Formula	Symmetry	System	Method	Remark	Maximum zone-center phonon frequency (no LO-TO splitting) [cm^-1]	measured
trirutile MgBi<sub>2</sub>O<sub>6</sub>	-	-1% (001) biaxial strain	PBEsol	without LO-TO splitting	656	-
ZrNbV<sub>2</sub>N<sub>4</sub>	#25	-	PBEsol	without LO-TO splitting	687	-
ScNi<sub>4</sub>Cu	#216	-	LDA	without LO-TO splitting	428	-
Be<sub>2</sub>CdZn<sub>3</sub>Te<sub>6</sub>	#156	-	PBEsol	without LO-TO splitting	482	-
Cs<sub>2</sub>TlInBr<sub>4</sub>	#10	-	PET-OMat-S (machine-learned potential)	without LO-TO splitting	85	-
HSbS<sub>2</sub>	#12	-	HSE06+D3(BJ)	without LO-TO splitting	2623	-
fergusonite LuNbO<sub>4</sub>	#15	+2% (001) biaxial strain	r2SCAN	without LO-TO splitting	802	-
CsHgBiBr<sub>3</sub>Cl<sub>3</sub>	#1	using the RbHgBiBr<sub>3</sub>Cl<sub>3</sub> cell parameters	PBEsol	without LO-TO splitting	239	-
Ga2AlAsN2	P3m1	-	PET-MAD-S 1.6 (machine-learned potential)	without LO-TO splitting	655	-
YGaAl<sub>2</sub>N<sub>4</sub>	#25	uniaxial [010] strain of +3.6%, laterally clamped	r2SCAN+D3(BJ)-ATM	without LO-TO splitting	701	-
ZrVAs<sub>2</sub>	#186	-	SevenNet-l3i5 (machine-learned potential)	not the ground state; without LO-TO splitting	213	-
TiNH	#216	using the ZrNH cell parameters	PBEsol	without LO-TO splitting	830	-
AgFeSe<sub>2</sub>	#122	using the AgFeS<sub>2</sub> cell parameters	PBEsol	without LO-TO splitting	361	-
B2 PdAl	#221	+2.4% (001) biaxial strain	r2SCAN	doubtful: the k-mesh, or the interpolation on it, may be too coarse; without LO-TO splitting	228	-
SrZnP	C2/m	-	PET-OMat-S (machine-learned potential)	without LO-TO splitting	234	-
GaAlAs<sub>2</sub>	#166	-	PBEsol	without LO-TO splitting	233	-
CdSnTeO<sub>6</sub>	#149	-	r2SCAN	without LO-TO splitting	684	-
Zn<sub>3</sub>Hg<sub>3</sub>Se<sub>2</sub>S<sub>4</sub>	#8	-	HSE06	without LO-TO splitting	315	-
Ga5AlP4Sb2	Pmm2	-	MACE-MPA-0 (machine-learned potential)	without LO-TO splitting	393	-
Pb4CdSTe4	R-3m	+3% uniaxial strain along [1-100], other dimensions held	HSE06	without LO-TO splitting	185	-
TlPF<sub>6</sub>	#148	using the TlAsF<sub>6</sub> cell parameters	PBEsol	without LO-TO splitting	779	-
CrB4	Immm	-0.8% biaxial strain in the (001) plane	r2SCAN	without LO-TO splitting	967	-
RuIn<sub>3</sub>	#136	-	r2SCAN	without LO-TO splitting	246	-
ThCr2Si2-type LaCo<sub>2</sub>P<sub>2</sub>	#139	P = 4 GPa	PBEsol	without LO-TO splitting	396	LaCo2P2 (I4/mmm) at ambient pressure: highest zone-centre phonon 347.6 cm⁻¹ (single crystal, Raman)